1. RbAu (Pm-3m): r2SCAN+rVV10 Poisson's ratio (Hill) 0.271, speed of sound (longitudinal, polycrystalline) 2.130 km/s, transverse sound velocity vt of the polycrystalline aggregate 1.194 km/s, Debye temperature from elastic constants 123.4 K
2. cubic LaAlO3 (Pm-3m): LDA Poisson's ratio (Hill) 0.217, speed of sound (longitudinal, polycrystalline) 7.890 km/s, transverse sound velocity vt of the polycrystalline aggregate 4.742 km/s, Debye temperature from elastic constants 713.0 K
3. BiNiLu (F-43m), on the lattice of LuNiSb: GGA-PBEsol Poisson's ratio (Hill) 0.267, speed of sound (longitudinal, polycrystalline) 4.199 km/s, transverse sound velocity vt of the polycrystalline aggregate 2.367 km/s, Debye temperature from elastic constants 290.6 K
4. InSb (F-43m), on the lattice of GaSb: GGA-PBEsol Poisson's ratio (Hill) 0.421, speed of sound (longitudinal, polycrystalline) 4.218 km/s, transverse sound velocity vt of the polycrystalline aggregate 1.558 km/s, Debye temperature from elastic constants 172.4 K; vs expt.: unstrained InSb (sphalerite, F-43m): Poisson's ratio = 0.27; unstrained InSb (zincblende, F-43m): Debye temperature = 208 K (from elastic constants, referred to 0 K)
5. diamond-cubic Ge (Fd-3m): rVV10 Poisson's ratio (Hill) 0.210, Vickers hardness HV from an empirical formula 5.890 GPa, speed of sound (longitudinal, polycrystalline) 4.691 km/s, transverse sound velocity vt of the polycrystalline aggregate 2.841 km/s, Debye temperature from elastic constants 319.9 K; vs expt.: Poisson's ratio = 0.278 (diamond cubic, 125 to 375 K), microindentation hardness = 7.644 GPa, longitudinal speed of sound = 5.41 km/s, transverse speed of sound = 3.2 km/s (cubic), Debye temperature = 374 K (compiled low-temperature limit)
6. Si-I: GGA-PBEsol Poisson's ratio (Hill) 0.230, Vickers hardness HV from an empirical formula 9.305 GPa, speed of sound (longitudinal, polycrystalline) 8.702 km/s, transverse sound velocity vt of the polycrystalline aggregate 5.151 km/s, Debye temperature from elastic constants 625.0 K; vs expt.: Poisson's ratio = 0.279, Vickers hardness = 11.7 GPa (175 g load), longitudinal speed of sound = 9 km/s (293 K), transverse speed of sound = 5.344 km/s (cubic, 0 K), Debye temperature = 640 K (bulk value)
7. GeSnO3 (Pm-3m), on the lattice of GeTiO3: GGA-PBE Poisson's ratio (Hill) 0.319, speed of sound (longitudinal, polycrystalline) 7.543 km/s, transverse sound velocity vt of the polycrystalline aggregate 3.891 km/s, Debye temperature from elastic constants 570.5 K
8. half-Heusler TiCoSb (F-43m): GGA-PBEsol Poisson's ratio (Hill) 0.279, speed of sound (longitudinal, polycrystalline) 5.895 km/s, transverse sound velocity vt of the polycrystalline aggregate 3.264 km/s, Debye temperature from elastic constants 426.1 K; vs expt.: longitudinal speed of sound = 5.691 km/s (half-Heusler, ceramic), transverse speed of sound = 3.237 km/s, Debye temperature = 417 K (half-Heusler, from elastic constants, sound velocity measurement)
9. fluorite-type SrCl2: GGA-PBE Poisson's ratio (Hill) 0.327, speed of sound (longitudinal, polycrystalline) 4.131 km/s, transverse sound velocity vt of the polycrystalline aggregate 2.094 km/s, Debye temperature from elastic constants 227.0 K; vs expt.: Poisson's ratio = 0.327 (fluorite, 298 K, Hill average of single-crystal constants, Brillouin scattering elastic constants), longitudinal speed of sound = 4.284 km/s (fluorite, single crystal, 298 K, isotropic Hill average from single-crystal elastic constants, Brillouin scattering), transverse speed of sound = 2.116 km/s (fluorite), Debye temperature = 224 K (fluorite, calorimetric, from low-temperature specific heat)
10. inverse perovskite InSc3N: GGA-PBE Poisson's ratio (Hill) 0.193, speed of sound (longitudinal, polycrystalline) 6.634 km/s, transverse sound velocity vt of the polycrystalline aggregate 4.091 km/s, Debye temperature from elastic constants 513.6 K
11. cubic perovskite MgAgF3 (Pm-3m): WC Poisson's ratio (Hill) 0.303, speed of sound (longitudinal, polycrystalline) 5.191 km/s, transverse sound velocity vt of the polycrystalline aggregate 2.759 km/s, Debye temperature from elastic constants 400.7 K
12. Ta4GeC3 (P-43m): r²SCAN Poisson's ratio (Hill) 0.431, speed of sound (longitudinal, polycrystalline) 4.498 km/s, transverse sound velocity vt of the polycrystalline aggregate 1.564 km/s, Debye temperature from elastic constants 209.5 K
13. rock-salt YN: r2SCAN+rVV10 Poisson's ratio (Hill) 0.198, speed of sound (longitudinal, polycrystalline) 7.702 km/s, transverse sound velocity vt of the polycrystalline aggregate 4.727 km/s, Debye temperature from elastic constants 635.6 K
14. Zr4CN3 (Pm-3m): r²SCAN Poisson's ratio (Hill) 0.233, speed of sound (longitudinal, polycrystalline) 8.235 km/s, transverse sound velocity vt of the polycrystalline aggregate 4.857 km/s, Debye temperature from elastic constants 693.9 K
15. rock-salt InN (Fm-3m), on the lattice of ZrN: GGA-PBE Poisson's ratio (Hill) 0.273, speed of sound (longitudinal, polycrystalline) 6.564 km/s, transverse sound velocity vt of the polycrystalline aggregate 3.667 km/s, Debye temperature from elastic constants 528.8 K; vs expt.: unstrained InN (P63mc): Debye temperature = 660 K (calorimetric, fit over narrow temperature range, heat capacity Debye fit)
16. cubic perovskite SnBaO3, started as P4mm: MACE-MPA-0+D3(BJ) (machine-learned potential) Poisson's ratio (Hill) 0.242, speed of sound (longitudinal, polycrystalline) 6.050 km/s, transverse sound velocity vt of the polycrystalline aggregate 3.530 km/s, Debye temperature from elastic constants 479.4 K; vs expt.: Poisson's ratio = 0.22 (cubic, ceramic, 298 K, about 95% dense, derived from measured E and G), longitudinal speed of sound = 6.37 km/s (at 95% of full density, at room temperature, by ultrasonic pulse-echo, on a polycrystal), transverse speed of sound = 3333 m/s, or 3.333 km/s (cubic perovskite), Debye temperature = 522 K (cubic, ceramic, from elastic constants)
17. α′-InAg3 (Pm-3m): LAK Poisson's ratio (Hill) 0.356, speed of sound (longitudinal, polycrystalline) 3.183 km/s, transverse sound velocity vt of the polycrystalline aggregate 1.506 km/s, Debye temperature from elastic constants 184.3 K
18. zinc-blende CdSe: LDA Poisson's ratio (Hill) 0.395, speed of sound (longitudinal, polycrystalline) 3.606 km/s, transverse sound velocity vt of the polycrystalline aggregate 1.505 km/s, Debye temperature from elastic constants 169.2 K; vs expt.: CdSe (P63mc): Poisson's ratio = 0.37, longitudinal speed of sound = 3.68 km/s (polycrystal, 295 K, ultrasonic pulse-echo), Debye temperature = 181 K; CdSe (hexagonal, class 6mm, P63mc): transverse speed of sound = 1540 m/s (piezoelectrically stiffened shear mode v4D)
19. ordered Sn0.375Si0.625 (P-43m): GGA-PBE Poisson's ratio (Hill) 0.229, Vickers hardness HV from an empirical formula 6.284 GPa, speed of sound (longitudinal, polycrystalline) 5.442 km/s, transverse sound velocity vt of the polycrystalline aggregate 3.227 km/s, Debye temperature from elastic constants 360.1 K, reciprocal of the direction-averaged inverse hole effective mass 0.156 m₀
20. ScN (Fm-3m): LDA Poisson's ratio (Hill) 0.192, speed of sound (longitudinal, polycrystalline) 10.16 km/s, transverse sound velocity vt of the polycrystalline aggregate 6.269 km/s, Debye temperature from elastic constants 931.1 K; vs expt.: Debye temperature = 721 K
21. V2CaO6 (Fm-3m), on the lattice of CaTa2O6: GGA-PBE Poisson's ratio (Hill) 0.172, speed of sound (longitudinal, polycrystalline) 7.270 km/s, transverse sound velocity vt of the polycrystalline aggregate 4.578 km/s, Debye temperature from elastic constants 624.3 K
22. RuAl3Sc4 (Im-3m): GGA-PBEsol Poisson's ratio (Hill) 0.254, speed of sound (longitudinal, polycrystalline) 6.549 km/s, transverse sound velocity vt of the polycrystalline aggregate 3.760 km/s, Debye temperature from elastic constants 474.5 K
23. GaSb (F-43m), on the lattice of InSb: GGA-PBEsol (remark: doubtful) Poisson's ratio (Hill) 0.043; vs expt.: unstrained GaSb (sphalerite, F-43m): Poisson's ratio = 0.3
24. L12 Al3Lu, on the lattice of LuGa3: GGA-PBEsol Poisson's ratio (Hill) 0.182, speed of sound (longitudinal, polycrystalline) 5.534 km/s, transverse sound velocity vt of the polycrystalline aggregate 3.452 km/s, Debye temperature from elastic constants 434.6 K